DFT results

[DFT-r2SCAN] scandium niobium selenide (ScNbSe6), 2D sheet (remark: doubtful: it includes the strain energy of another functional's geometry): formation energy from the elements = -0.9 eV per atom
[DFT-PBE] lithium iron niobium oxide (LiFeNbO4) (#74), [100], [010] shear strain component = +3%: maximum local spin moment = 3.614 Bohr magnetons, ΔE vs. the undeformed cell = 0.918 meV per atom, shear component of the stress tensor = 0.845 GPa
[SevenNet-l3i5 (machine-learned potential)] L12 VPt3: formation energy from the elements = -0.5 eV per atom [observed: VPt3 (I4/mmm): formation enthalpy -110 kJ/mol, or -0.284 eV/atom (direct synthesis calorimetry at 1473 K)]
[AM05] indium scandium aluminum nitride (In3ScAl2N6) (#157): mean atomic volume = 14 Å^3/atom
[DFT-PBE] sodium manganese indium telluride (NaMn2InTe4) (#121): maximum local spin moment = 4.016 Bohr magnetons
[DFT-PBEsol] hafnium titanium nitride (HfTiN2) (#123): density of states N(E) averaged over approximately E_F ± 0.2 eV = 0.392 states/eV per atom, ⟨v_F⟩ = 7.679 10⁵ m/s
[DFT-PBEsol] NiGe2 (Cmce): density of states N(E) averaged over approximately E_F ± 0.4 eV = 0.368 states/eV per atom
[HSE06@PBE] indium gallium oxide (InGaO3) (#155), (0001) in-plane biaxial strain of -0.75%: theoretical electronic band gap = 3.0 eV [observed: unstrained InGaO3 (β-Ga2O3 type, C2/m): band gap 3.3 eV (approximate)]
[DFT-PBEsol] vacancy-ordered double perovskite Cs2SnCl6 (Fm-3m), -0.75% biaxial strain in the (001) plane: mean atomic volume = 31 Å^3/atom [observed: unstrained Cs2SnCl6 (Fm-3m): volume 30.97 Å³/atom (diffraction)]
[DFT (LDA)] cadmium zinc telluride (Cd4ZnTe5) (#44): theoretical direct band gap = 0.412 eV [observed: Cd0.8Zn0.2Te (alloy, F-43m): optical gap 1.57 eV (300 K, transmission cut-on energy, optical transmission)]
[PET-OMat-S (machine-learned potential)] copper monobromide (CuBr), 2D sheet: formation energy from the elements = -0.4 eV per atom
[PET-OMat-S (machine-learned potential)] B5NP4 (#8): lowest optical-branch frequency at the BZ center (negative for an imaginary mode) = 166.8 cm-1
[DFT-PBEsol] lanthanum manganese silicide (LaMn3Si2) (#191), ferromagnetic (0001) planes stacked antiferromagnetically: mean atomic volume = 15 Å^3/atom
[AM05] yttrium indium aluminum oxide (YInAl2O6) (#155): electron band mass = 0.35 m₀
[DFT-PBE] gold indium sulfide (AuInS2) (#156): density of states N(E) averaged over approximately E_F ± 0.2 eV = 0.183 states/eV per atom, ⟨v_F⟩ = 3.902 10⁵ m/s
[MACE-MPA-0 (machine-learned potential)] tantalum niobium nitride (TaNbN2) (#174): B_0 = 350 GPa
[RPBE] D03 triiron silicide: magnetization M = 1.3 μB/atom [observed: saturation moment per atom 1.27 μB (D0_3, 6.5 K, bulk, prepared at 800 C)]
[rSCAN] cobalt hafnium silicide (Co2HfSi2) (#139): theoretical electronic band gap = 0.0 eV
[GFN1-xTB (tight binding)] SnGe5Si2 (R3m), -0.75% biaxial strain in the (0001) plane: theoretical electronic band gap = 0.0 eV
[rev-vdW-DF2] B2NAs (P-6m2) (remark: without LO-TO splitting): highest phonon wavenumber at q = 0 (without LO–TO splitting) = 1189 cm-1
[EAM (force field)] Ni-Al compound NiAl2 (#164), uniaxial strain ε = -2.4% along [0001] (remark: without LO-TO splitting): highest phonon wavenumber at q = 0 (without LO–TO splitting) = 349 cm-1
[DFT-PBE] indium gallium sulfide (In3GaS6) (#146), uniaxial strain ε = -0.75% along [11-20]: a-axis length = 6.559 Å, unit cell dimension c = 17.63 Å, D_calc = 4.626 g/cc, average nearest-neighbor distance = 2.519 Å, shortest bond length from Ga to its first coordination sphere = 2.438 Å, distance from Ga to its farthest first-shell neighbor = 2.596 Å
[revPBE+D3(BJ)] Li2ClBr (P3m1), -1% biaxial strain in the (0001) plane: lowest optical-branch frequency at the BZ center (negative for an imaginary mode) = 53.07 cm-1, ⟨ε_∞⟩ = 2.665
[DFT-PBEsol] lanthanum potassium oxide (LaKO2) (#194): theoretical electronic band gap = 1.2 eV
[MS2] lanthanum yttriate (LaYO3) (#167): m_h* (harmonic average over directions) = 0.977 m₀
[DFT-PBE] magnesium monoxide (MgO), +4.5% biaxial strain parallel to (111), zero out-of-plane strain: lowest optical-branch frequency at the BZ center (negative for an imaginary mode) = 282.5 cm-1, ⟨ε_∞⟩ = 3.377, long-wavelength index of refraction (isotropic average) = 1.838, Δn (n_e − n_o) = -0.019 [observed: unstrained MgO (Fm-3m): electronic permittivity 3.01 (295 K, from oscillator fit to reflectance, infrared reflectance), refractive index 1.736 (visible spectrum)]
[SevenNet-l3i5 (machine-learned potential)] Mo-Sn compound MoSn2 (#180), +1.6% biaxial strain parallel to (0001), zero out-of-plane strain (remark: doubtful: it relaxed to a cell whose proportions differ from the given one's by over 8%): ΔE vs. the undeformed cell = 5.893 meV per atom, average of the two in-plane principal stresses (tension taken as positive) = 2.787 GPa
[DFT-PBEsol] Mo2FeB2 (P4/mbm), +2% uniaxial strain along [100]: unit cell dimension c = 3.119 Å, D_calc = 8.689 g/cc, average nearest-neighbor distance = 2.114 Å, shortest bond length from Mo to its first coordination sphere = 2.305 Å, distance from Mo to its farthest first-shell neighbor = 2.320 Å, mean transverse strain ε_trans = -0.601 % [observed: unstrained Mo2FeB2 (P4/mbm): a = 5.782, c = 3.148 Å (powder), density 8.441 g/cm³]
[DFT-PBEsol] ZrTi3Si3Ge (Pm), on the lattice of NbTi3Si3Ge: average nearest-neighbor distance = 2.509 Å, ⟨d_NN⟩ (Zr site, 12-fold coordination) = 2.847 Å
[DFT-PBE] alpha-Ti3C2Si, (0001) in-plane biaxial strain of +1.5%: mean atomic volume = 12 Å^3/atom [observed: unstrained Ti3C2Si (P63/mmc): volume 12.06 Å³/atom (diffraction)]
[SevenNet-0+D3(BJ) (machine-learned potential)] scandium indium nitride (ScInN2) (#141): formation energy from the elements = -1.0 eV per atom
[DFT-PBEsol] SnSiO4 (#4), (010) in-plane biaxial strain of -1%: mean atomic volume = 14 Å^3/atom